Simulation summary

hcp Cd [No. 194], +2.25% strain applied along the [11-20] axis / DFT-PBEsol / N(E) within ~0.2 eV of E_F: 0.292 states/eV per atom / mean carrier speed at the Fermi energy: 12.13 10⁵ m/s / E_strained − E_unstrained: 1.966 meV atom⁻¹ / uniaxial stress (+ tensile, − compressive): 1.411 GPa
orthorhombic Sn2AsBr [No. 38], -3% strain applied along the [100] axis / DFT (LDA) / N(E) within ~0.2 eV of E_F: 0.224 states/eV per atom / mean carrier speed at the Fermi energy: 4.837 10⁵ m/s / E_strained − E_unstrained: 3.442 meV atom⁻¹ / uniaxial stress (+ tensile, − compressive): -1.160 GPa
W4Cr [R-3m], -3% biaxial strain in the (11-20) plane, other dimensions held / AM05 / N(E) within ~0.2 eV of E_F: 0.538 states/eV per atom
trigonal ordered Sn0.5Si1.5GeC [No. 156] / DFT-PBE / N(E) within ~0.2 eV of E_F: 0.200 states/eV per atom
hexagonal YSc [No. 187], +0.75% strain applied along the [0001] axis / WC / N(E) within ~0.2 eV of E_F: 1.913 states/eV per atom / mean carrier speed at the Fermi energy: 2.588 10⁵ m/s
hcp Co / DFT-PBEsol / N(E) within ~0.2 eV of E_F: 0.852 states/eV per atom / spin polarization P close to the Fermi level: -62.02 % / largest on-site spin moment: 1.552 μ_B; vs experiment: ordered moment = 1.71 μB (powder, for Co)
ZrTiGeSi3 [C2] / PW91 / N(E) within ~0.2 eV of E_F: 0.363 states/eV per atom
Pb2Cd2SeTe3 [Pmmm] / DFT (LDA) (remark: doubtful) / N(E) within ~0.2 eV of E_F: 0.212 states/eV per atom